How well do first-principles methods describe K3Ce(PO4)2 (P21/m)?

Volume
- experiment: 14.57 Å³/atom (diffraction)
- calculated, r2SCAN+U: 14.5 Å³/atom